Hf2RhCu3Al2 in P3m1 by r²SCAN => unit cell dimension a 4.185 Å, c 8.114 Å, crystal density 9.504 g/cm³, average nearest-neighbor distance 2.564 Å
CsKUBr₆ in F4̄3m, no. 216, +1.5% biaxial strain in the (111) plane by GGA-PBEsol => unit cell dimension a 10.96 Å, crystal density 4.496 g/cm³, average nearest-neighbor distance 2.988 Å, minimum distance from K to its nearest neighbors 3.826 Å, longest K bond length in the first coordination shell 3.905 Å, strain perpendicular to the (111) plane -1.017 %
SrSc₂HfO₆ in P4/mmm, no. 123 by HSE => unit cell dimension a 3.925 Å, c 8.096 Å, crystal density 6.018 g/cm³, average nearest-neighbor distance 2.121 Å
VCoGe₂ in P4/nmm, no. 129, +0.5% biaxial strain in the (001) plane by r²SCAN => unit cell dimension a 3.648 Å, c 8.129 Å, crystal density 7.830 g/cm³, average nearest-neighbor distance 2.473 Å, minimum distance from Co to its nearest neighbors 2.323 Å, longest Co bond length in the first coordination shell 2.787 Å
PdO2F2 in P-1, at 1 GPa by HSE06+D3 => unit cell dimension a 4.746 Å, cell length b 5.342 Å, c 5.612 Å, crystal density 4.730 g/cm³, average nearest-neighbor distance 1.691 Å, minimum distance from F to its nearest neighbors 1.969 Å
Rh₈CuNi in P4/mmm, no. 123, at 8 GPa by r²SCAN => unit cell dimension a 2.664 Å, c 18.18 Å, crystal density 12.17 g/cm³, average nearest-neighbor distance 2.596 Å, minimum distance from Rh to its nearest neighbors 2.530 Å, longest Rh bond length in the first coordination shell 2.669 Å
BaNiO3-type BaTiSe₃ by r²SCAN => unit cell dimension a 7.083 Å, c 6.055 Å, crystal density 5.328 g/cm³, average nearest-neighbor distance 2.755 Å; vs lab value: a = 7.054, c = 6.033 Å (2H-BaNiO3 type)
PdNiPtSi₂ in Pmc2₁, no. 26 by r²SCAN => unit cell dimension a 2.898 Å, cell length b 6.833 Å, c 6.687 Å, crystal density 10.44 g/cm³, average nearest-neighbor distance 2.403 Å, minimum distance from Si to its nearest neighbors 2.384 Å
L12 CrPt₃ by r²SCAN => unit cell dimension a 3.896 Å, crystal density 17.89 g/cm³, average nearest-neighbor distance 2.755 Å; vs lab value: a = 3.873 Å (diffraction)
Lu₂AlNbO₇ in Cm, no. 8, +1.6% biaxial strain in the (001) plane by r²SCAN => unit cell dimension a 6.773 Å, cell length b 9.317 Å, c 5.115 Å, crystal density 6.106 g/cm³, average nearest-neighbor distance 1.883 Å, minimum distance from Al to its nearest neighbors 1.781 Å
Cd₈Mg₂SeSTe₈ in P1, no. 1, at 3 GPa by r²SCAN => unit cell dimension a 7.707 Å, cell length b 8.933 Å, c 9.888 Å, crystal density 5.557 g/cm³, average nearest-neighbor distance 2.659 Å, minimum distance from Se to its nearest neighbors 2.512 Å
VFe₈ in I4/mmm, no. 139, -1.5% biaxial strain in the (001) plane by GGA-PBEsol (remark: doubtful) => unit cell dimension a 8.236 Å, c 2.888 Å, crystal density 8.436 g/cm³, average nearest-neighbor distance 2.414 Å, minimum distance from V to its nearest neighbors 2.422 Å, longest V bond length in the first coordination shell 2.422 Å
MnCo₄Ga₃ in Pmmm, no. 47, +2.4% biaxial strain in the (100) plane by GGA-PBEsol => unit cell dimension a 2.797 Å, cell length b 4.097 Å, c 8.194 Å, crystal density 8.842 g/cm³, average nearest-neighbor distance 2.461 Å, minimum distance from Mn to its nearest neighbors 2.471 Å
Ti6In2N in P-3m1, at 1.5 GPa by r²SCAN => unit cell dimension a 5.907 Å, c 4.779 Å, crystal density 6.105 g/cm³, average nearest-neighbor distance 2.268 Å, minimum distance from Ti to its nearest neighbors 2.076 Å, longest Ti bond length in the first coordination shell 2.076 Å
Zr3Ti2VPd2 in C2 by r²SCAN => unit cell dimension a 7.447 Å, cell length b 7.414 Å, c 5.173 Å, crystal density 7.364 g/cm³, average nearest-neighbor distance 2.662 Å, β (conventional cell) 90.75 deg
Cs₂TcF₆ in P3̄m1, no. 164 by r²SCAN => unit cell dimension a 6.241 Å, c 4.952 Å, crystal density 4.749 g/cm³, average nearest-neighbor distance 2.207 Å; vs lab value: a = 6.24, c = 4.98 Å (200 K, diffraction)
Y2Ni3ZnGe4 in P-4m2, at 8 GPa by r²SCAN => unit cell dimension a 3.976 Å, c 9.692 Å, crystal density 7.694 g/cm³, average nearest-neighbor distance 2.459 Å, minimum distance from Ge to its nearest neighbors 2.273 Å, longest Ge bond length in the first coordination shell 2.425 Å
CdSbO₂F in P2₁/m, no. 11 by HSE06+D3 => unit cell dimension a 5.394 Å, cell length b 3.931 Å, c 7.455 Å, crystal density 6.051 g/cm³, average nearest-neighbor distance 2.058 Å, β (conventional cell) 98.05 deg
Ba3Ni2O6 in I4/mmm by r²SCAN => unit cell dimension a 3.902 Å, c 21.58 Å, crystal density 6.321 g/cm³, average nearest-neighbor distance 2.158 Å, minimum distance from Ba to its nearest neighbors 2.724 Å, longest Ba bond length in the first coordination shell 2.802 Å
RbLi₂CrO₄ in I4̄2m, no. 121, no spin by GGA-PBEsol => unit cell dimension a 5.378 Å, c 7.202 Å, crystal density 3.433 g/cm³, average nearest-neighbor distance 1.928 Å
Pt₅PbP in P4/mmm, no. 123, -2.4% biaxial strain in the (110) plane by r²SCAN => unit cell dimension a 3.971 Å, c 7.114 Å, crystal density 17.98 g/cm³, average nearest-neighbor distance 2.513 Å, minimum distance from P to its nearest neighbors 2.421 Å, longest P bond length in the first coordination shell 2.421 Å
La₄Ru₄AlGa in C2, no. 5, -2.4% biaxial strain in the (100) plane by r²SCAN => unit cell dimension a 10.37 Å, cell length b 5.788 Å, c 7.687 Å, crystal density 8.061 g/cm³, average nearest-neighbor distance 2.614 Å, minimum distance from Ru to its nearest neighbors 2.544 Å
Ni₃HgAlGa in Pmmm, no. 47, +0.5% biaxial strain in the (001) plane by r²SCAN => unit cell dimension a 2.950 Å, cell length b 5.781 Å, c 9.169 Å, crystal density 10.05 g/cm³, average nearest-neighbor distance 2.504 Å, minimum distance from Ga to its nearest neighbors 2.434 Å
RhCo3Ag3Cu in P-4m2, -2.25% biaxial strain in the (110) plane by GGA-PBEsol => unit cell dimension a 3.837 Å, c 7.101 Å, crystal density 10.60 g/cm³, average nearest-neighbor distance 2.556 Å, minimum distance from Rh to its nearest neighbors 2.647 Å, longest Rh bond length in the first coordination shell 2.778 Å